{"compound": "Fe₄MnPd₃", "space_group": "#123", "method": "HSE", "DOS near EF (about ±0.2 eV) [states/eV per atom]": 0.406, "electron spin polarization in an energy window around EF [%]": -52.50, "maximum site-projected spin moment [μ_B]": 3.792}
{"compound": "C₈H₈N₂O₂", "space_group": "#15", "system": "pressurized to 4.5 GPa", "method": "rVV10", "CBM effective mass [m₀]": 1.43}
{"compound": "Cu2ZnGeSTe3", "space_group": "Aem2", "method": "optPBE-vdW", "calculated bandgap [eV]": 0.00}
{"compound": "PbCdSe₂", "space_group": "#122", "method": "DFT-LDA", "directionally averaged hole effective mass (harmonic mean) [m₀]": 0.716}
{"compound": "NaGaSb", "space_group": "C2/m", "method": "PET-OMat-S (machine-learned potential)", "Hill shear modulus [GPa]": 7.42, "Hill-averaged Young's modulus [GPa]": 20.12, "Voigt-Reuss-Hill Poisson ratio ν_VRH": 0.355, "longitudinal sound speed in the polycrystalline material [km s⁻¹]": 2.844, "transverse elastic wave velocity in the polycrystal [km s⁻¹]": 1.348, "elastic Debye temperature θD [K]": 146.9}
{"compound": "InAlSe₃", "space_group": "#36", "system": "(010) plane strained biaxially by +3%", "method": "PET-OMAD-S+D3(BJ) (machine-learned potential)", "strain energy Es [meV/atom]": 13.89, "mean in-plane stress σ∥ (positive = tensile) [GPa]": 2.988}
{"compound": "Mg2ZrCrN4", "space_group": "P2/m", "method": "PET-OMat-S (machine-learned potential)", "Hill shear modulus [GPa]": 121.2, "Hill-averaged Young's modulus [GPa]": 296.0, "Voigt-Reuss-Hill Poisson ratio ν_VRH": 0.221, "longitudinal sound speed in the polycrystalline material [km s⁻¹]": 8.288, "transverse elastic wave velocity in the polycrystal [km s⁻¹]": 4.960, "elastic Debye temperature θD [K]": 747.6}
{"compound": "CaNi5AlGa", "space_group": "Cmcm", "method": "GGA-PBEsol", "calculated bandgap [eV]": 0.00}
{"compound": "cesium cyanide", "space_group": "#160", "method": "GGA-PBEsol", "directionally averaged hole effective mass (harmonic mean) [m₀]": 1.992}
{"compound": "LaPdAl", "space_group": "#62", "system": "with the lattice vectors of GdPdAl", "method": "GGA-PBEsol", "DOS near EF (about ±0.4 eV) [states/eV per atom]": 0.500}
{"compound": "Pb₄Sn₂Se₅Te", "space_group": "#156", "system": "+1.2% [1-100]/[11-20] shear strain", "method": "GGA-PBEsol", "remark": "doubtful: the gap is so narrow that the bands may be crossed or inverted", "calculated bandgap [eV]": 0.03}
{"compound": "CoPd₂Zn", "space_group": "#99", "system": "(001) plane strained biaxially by +0.75%", "method": "r²SCAN", "volume [A^3/atom]": 13.6}
{"compound": "W₂GaC", "space_group": "#166", "method": "HSE12s", "calculated bandgap [eV]": 0.00}
{"compound": "ScAl3P4S12Se4", "space_group": "P1", "method": "SevenNet-0+D3(BJ) (machine-learned potential)", "remark": "without LO-TO splitting", "maximum zone-center phonon frequency (no LO-TO splitting) [cm⁻¹]": 530}
{"compound": "VMn₂Si", "space_group": "#123", "system": "(001) plane strained biaxially by -1.5%", "method": "GGA-PBEsol", "orbital magnetic moment of the most magnetic element [μ_B]": 0.009, "strain energy Es [meV/atom]": 7.503, "mean in-plane stress σ∥ (positive = tensile) [GPa]": -7.035}
{"compound": "CaIrO3-type magnesium metasilicate", "system": "pressurized to 1.5 GPa", "expt.": "MgSiO3 (pyroxene) at ambient pressure: density 3.21 g/cm³ (298 K, magnesium end-member)", "method": "HSE", "length of lattice vector a [Å]": 2.674, "b lattice parameter [Å]": 9.056, "lattice parameter c [Å]": 6.628, "density ρ [g cm⁻³]": 4.154, "⟨dNN⟩ [Å]": 1.837, "shortest O–neighbor distance in the first coordination shell [Å]": 1.783}
{"compound": "GaAl₄P₂As₃", "space_group": "#119", "method": "r²SCAN+D3(BJ)", "remark": "doubtful", "CBM effective mass [m₀]": 0.33}
{"compound": "Lu₂Zn₃Si", "space_group": "#69", "system": "with the lattice vectors of Sc₂Zn₃Si", "method": "GGA-PBEsol", "DOS near EF (about ±0.4 eV) [states/eV per atom]": 0.466}
{"compound": "CaAu₂Sn₇", "space_group": "#139", "method": "r²SCAN", "volume [A^3/atom]": 26.2}
{"compound": "V₂GaB", "space_group": "#194", "method": "HSE", "volume [A^3/atom]": 12.2}
{"compound": "Li₂CdTe₂", "space_group": "#11", "method": "r²SCAN", "remark": "doubtful", "directionally averaged hole effective mass (harmonic mean) [m₀]": 0.499}
{"compound": "uranium dibismuthide", "space_group": "#129", "expt.": "ordered moment 2.1 μB (Cu2Sb type, for U, neutron diffraction)", "method": "GGA-PBEsol", "remark": "not the ground state", "elastic stiffness constant C13 [GPa]": 37.54, "elastic stiffness constant C33 [GPa]": 119.9, "elastic stiffness constant C44 [GPa]": 23.40, "maximum site-projected spin moment [μ_B]": 1.970, "Voigt-Reuss-Hill Poisson ratio ν_VRH": 0.338}
{"compound": "Cd₂OTe", "space_group": "#122", "system": "(100) plane strained biaxially by +1.5%", "method": "HSE", "calculated bandgap [eV]": 0.44}
{"compound": "USbTe", "space_group": "#129", "expt.": "saturation moment per atom 0.64 μB (5 K, spontaneous moment from easy-axis magnetisation)", "method": "LDA (VWN)", "magnetic moment [μB/atom]": 0.83}
{"compound": "Zr₂OsSi₂", "space_group": "#12", "method": "HSE", "calculated bandgap [eV]": 0.00}
{"compound": "WPt7", "space_group": "Fm-3m", "method": "EAM (force field)", "lowest zone-centre optic mode frequency (negative when imaginary) [cm⁻¹]": 50.56}
{"compound": "CaLaCd", "space_group": "#107", "method": "SevenNet-l3i5 (machine-learned potential)", "remark": "doubtful: it relaxed to a cell whose proportions differ from the given one's by over 8%", "lowest zone-centre optic mode frequency (negative when imaginary) [cm⁻¹]": 83.41}
{"compound": "Ca₂Cu₂AsSb", "space_group": "#40", "method": "GGA-PBEsol", "volume [A^3/atom]": 20.9}
{"compound": "carbon ditelluride", "space_group": "#136", "method": "TASK", "calculated bandgap [eV]": 1.83}
{"compound": "HfMnCoPt", "space_group": "#47", "method": "MACE-MPA-0 (machine-learned potential)", "volume [A^3/atom]": 14.8}
{"compound": "Hf₂TiSiO₈", "space_group": "#10", "system": "pressurized to 3 GPa", "method": "SCAN0", "calculated minimum vertical band gap [eV]": 4.949}
{"compound": "AuSnP", "space_group": "#5", "method": "GGA-PBEsol", "volume [A^3/atom]": 22.2}